PBEsol+D3(BJ) gives HgBr [I4/mmm] (remark: doubtful: it relaxed to a cell whose proportions differ from the given one's by over 8%; without LO-TO splitting) a maximum zone-center phonon frequency (no LO-TO splitting) of 227 1/cm. In experiments on it, the highest zone-centre phonon is 220 cm⁻¹ (Raman and infrared spectroscopy).

MACE-MPA-0 (machine-learned potential) predicts that GaTlP2 [R3m] (remark: without LO-TO splitting) has a maximum zone-center phonon frequency (no LO-TO splitting) of 340 1/cm.